| compound | symmetry | case | theory | remark | calculated bandgap energy [eV] | experiment |
|---|---|---|---|---|---|---|
| LaPtPdIn | - | thin film exposing the (10-10) face, thickness of about 8 Å, with substitution of the outermost La by Y | HSE06 | - | 0.00 | - |
| BaPd2Sb2 | - | (100) film, about 7 Å thick, with Ni for the outermost Pd | r2SCAN | - | 0.00 | - |
| Ir3PtAl4 | P4/mmm | (110) surface, 8.2 Å film | r2SCAN | - | 0.00 | - |
| RhCo2Ni | P4mm, No. 99 | - | rMS-RPBEl | - | 0.00 | - |
| NbNi3 | - | thin film exposing the (0001) face, thickness of about 13 Å, with substitution of the outermost Nb by Ta | HSE06 | - | 0.00 | - |
| NpBr3 | P63/m | (0001) surface, 4.4 Å film | HSE06 | - | 3.53 | - |
| ThNI | P4/nmm | - | HSE06+D3(BJ) | - | 3.74 | - |
| Ca2VIr3 | P63/mmc, No. 194 | (10-10) surface, 14.2 Å thin film | r²SCAN+SOC | - | 0.00 | - |
| PtAg | - | thin film exposing the (10-11) face, thickness ≈ 9 Å, indexed as {20-21} in the underlying hexagonal cell, Zn substituted for the outermost Ag | LDA | - | 0.00 | - |
| LaScCo2GeSi | Imm2 | - | HSE06 | doubtful | 0.24 | - |
| In2SnBr2I2 | C2/m | (001) surface, 15.0 Å film | HSE06 | - | 2.04 | - |
| La3Ag2NiSn3 | P-62m, No. 189 | - | HSE06 | - | 0.00 | - |
| MnS2O6F2 (manganese(II) fluorosulfate) | P-3, No. 147 | two-dimensional (2D) nanosheet, layer count 3 | HISS | - | 7.32 | - |
| Sb4SiS8 | F-43m | - | HSE06 | - | 1.60 | - |
| SnGe3Se3Te | R3m, No. 160 | (11-20) surface, 8.1 Å thin film | HISS+SOC | - | 1.35 | - |
| HfVGa | - | thin film exposing the (100) face, film thickness ~9 Å, plane indexed on the ordered lattice, In replacing the outermost Ga atoms | HSE06 | - | 0.00 | - |
| In3NSb2 | I-4m2, No. 119 | - | r2SCAN | - | 0.00 | - |
| TbTaO4 (terbium orthotantalate) | C2/c, No. 15 | - | PBEsol | doubtful: the gap is so narrow that the bands may be crossed or inverted | 0.11 | band gap = 4.0 eV (optical transmittance) |
| Ca3PtAl3Sn2 | - | (10-10) film, about 12 Å thick (on the ordered crystal's own axes), with Sr for the outermost Ca | HSE06 | - | 0.00 | - |
| MgAg2SiTe3S | Cm, No. 8 | - | r2SCAN | - | 1.00 | - |
| tetragonal bismuth(III) oxybromide | - | two-dimensional (2D) nanosheet, layer count 2 | HSE06+D3 | - | 3.29 | bulk BiOBr (P4/nmm): band gap = 2.75 eV |
| GaInSe3 | Cmc21, No. 36 | - | rev-vdW-DF2 | - | 0.67 | - |
| YSeO3F | P21/m, No. 11 | - | HSE06 | - | 5.59 | - |
| Ta2VMo3 | P4/mmm, No. 123 | (110) surface, 8.9 Å thin film | HISS+SOC | - | 0.00 | - |
| Sr2CaSe3 | Cmcm, No. 63 | - | HSE06 | - | 2.63 | - |
| Sc4ZrN4 | I4/m, No. 87 | - | PBEsol | - | 0.00 | - |
| SrPt2Si | P6222, No. 180 | (11-20) surface, 10.3 Å thin film | HSE12s | - | 0.00 | - |
| MgO (magnesium monoxide) | P63mc, No. 186 | (11-20) surface, 8.1 Å thin film | PBEsol | - | 2.91 | bulk MgO (NaCl type, Fm-3m): band gap = 8.0 eV |
| YP5 (yttrium pentaphosphide) | P21/m, No. 11 | - | LDA | doubtful: the gap is so narrow that the bands may be crossed or inverted | 0.07 | - |
| LaPdAgSn2 | P4/nmm, No. 129 | (100) surface, 6.8 Å thin film | rMS-RPBEl | - | 0.00 | - |
| ZrSnS4 | P21, No. 4 | (100) surface, 12.5 Å thin film | PBEsol | - | 0.55 | - |
| Sc2InN | Cmcm | (001) surface, 11.2 Å film | HSE12 | - | 0.00 | - |